Compound; Space group; System; Theory; Remark; Result; experiment
Ba₇Ga₄As₉; Pmmn; neutral Ba vacancy (7-fold site), calculated in a cell of 40 atoms; r²SCAN; -; average DOS within approximately ±0.4 eV of the Fermi level 0.245 states/eV per atom; -
Nb₃WSe₄S₄; P1; -; PBE+D3(BJ); -; formation energy from the elements -0.95 eV per atom; -
Mg₂HfSnO₆; R3; -; SevenNet-0 (machine-learned potential); -; bulk elastic modulus 156 GPa; -
alpha-Ti; P63/mmc; (10-10) surface, 7.6 Å film; GGA-PBE; -; WF 3.82 eV; Ti (P63/mmc): work function = 4.1 eV (approximate value, photoelectric threshold)
(112̄0) ordered Sn₀.₅Ge₀.₅ surface; P6₃/mmc; t_film = 8.2 Å; LDA; -; calculated bandgap 0.00 eV; -
Sb₂STe₂; R3m; two-dimensional structure, 3 monolayers; PBE+D3(BJ); doubtful; WF 3.93 eV; Sb2STe2 (R-3m): work function = 5 eV (single crystal, (0001) face, two-photon photoemission)
ordered Ta₀.₅Nb₀.₅PO₅; P4mm; -; GGA-PBE; doubtful; directionally averaged hole effective mass (harmonic mean) 2.066 m0; -
Al3Ga5Te2Se2S4; -; sheet; GGA-PBEsol; doubtful; ionisation energy 5.58 eV; -
ThFe2CSi; Cmcm; -; r²SCAN; -; average DOS within approximately ±0.4 eV of the Fermi level 0.645 states/eV per atom; -
Ag₂O; P4₂/nnm; neutral O self-interstitial, +1.5% biaxial strain in the (001) plane, 24-atom supercell; PBE0; -; calculated occupied-unoccupied gap 0.000 eV; -
(101̄0) ordered PbS₀.₅Se₀.₅ surface; R3̄m; t_film = 6.1 Å; r²SCAN; -; EA 4.15 eV; -
(110) zinc-blende GdO surface; -; t_film = 7.6 Å; GGA-PBE; not the ground state; surface energy σ 0.43 J/m²; -
Al6PAs5; P3m1; neutral As vacancy (site 1 of 5), 36-atom cell; LAK; -; "total spin magnetic moment of the cell 1 μ_B; largest atomic spin magnetic moment 0.088 μ_B"; -
ordered Cd₀.₂Zn₀.₈S; I4̄m2; -; GGA-PBE; -; "elastic stiffness c13 54.91 GPa; elastic stiffness c33 92.20 GPa; elastic stiffness c44 38.41 GPa"; -
(100) Re₂RuPtSi₂ surface; Pmn2₁; t_film = 7.9 Å; RPBE; -; WF 4.83 eV; -
Al3BAs4; R3m; -; GGA-PBEsol; -; "a 3.861 Å; unit cell dimension c 38.39 Å"; -
In3PAsSb; Cm; (010) surface, 6.6 Å film; WC; -; EA 4.37 eV; -
(001) bcc Fe surface; -; t_film = 8.5 Å; GGA-PBEsol; -; magnetization M 2.62 Bohr magnetons per atom; -
tetragonal WSi2; I4/mmm; (110) surface, 6.8 Å film; LDA; -; average DOS within approximately ±0.2 eV of the Fermi level 0.690 states/eV per atom; -
(311) Al surface; -; t_film = 6.1 Å; r2SCAN+D3(BJ); doubtful: it includes the strain energy of another functional's geometry; surface energy σ 1.29 J/m²; Al (Fm-3m): mean surface energy = 0.98 J/m²
(001) S surface; Cmmm; t_film = 7.7 Å; PBE+D3(BJ); -; WF 4.83 eV; S (Fddd): work function = 5.4 eV
(110) 3C-SiC surface; F4̄3m; hydrogen-terminated film, 9.3 Å thick; GGA-PBE; -; calculated bandgap 2.03 eV; bulk SiC (β (cubic, diamond-type), F-43m): band gap = 2.2 eV
(001) ordered CoGe₀.₅Si₀.₅ surface; P2₁; t_film = 4.6 Å; SevenNet-l3i5 (machine-learned potential); -; surface energy σ 1.65 J/m²; -
Ru₂CoAl₃; Cmmm; -; GGA-PBE; doubtful; average DOS within approximately ±0.4 eV of the Fermi level 0.649 states/eV per atom; -
Sn2GeSi; Cm; (010) surface, 11.0 Å film; GGA-PBEsol; -; WF 4.14 eV; -
matlockite-type PbFBr; -; two-dimensional structure, 2 monolayers; HSE06@PBE; -; calculated minimum vertical band gap 3.704 eV; -
Al₇P₃As₄; C2; substitutional Ge on the Al site (site 2 of 4), 1-in-14 replacement; HSE06; doubtful; "total spin magnetic moment of the cell 0.485 μ_B; largest atomic spin magnetic moment 0.073 μ_B"; -
AlGa3As4; Cm; -; GFN1-xTB (tight binding); -; atomic volume 23.4 Å³/atom; -
alpha-PbF2; Pnma; (001) surface, 3.8 Å film; r²SCAN; -; ionisation energy 6.93 eV; -
(100) CdZn₂S₃ surface; I4̄m2; t_film = 5.9 Å; PBEsol+D3(BJ); doubtful: it includes the strain energy of another functional's geometry; surface energy σ 0.83 J/m²; -
(100) MoGe₂ surface; Pnma; t_film = 9.5 Å; GGA-PBEsol; -; "mean nearest-neighbour distance 2.570 Å; geometric slab thickness excluding atomic radii 8.447 Å; minimum distance between any two atoms 2.537 Å"; -
L12 Ni₃Pd; -; neutral antisite Pd on the Ni sublattice, calculated in a cell of 32 atoms; GGA-PBE; -; "average DOS within approximately ±0.4 eV of the Fermi level 1.512 states/eV per atom; DOS spin polarization near E_F -65.45 %; total spin magnetic moment of the cell 19.04 μ_B; largest atomic spin magnetic moment 0.754 μ_B"; -